## Sr2Ta2O7 (space group Cmc21)
r²SCAN results
band gap E_g neglecting spin-orbit coupling (r2SCAN): 3.50 eV
measured: Sr2Ta2O7 (Cmcm): band gap = 4.6 eV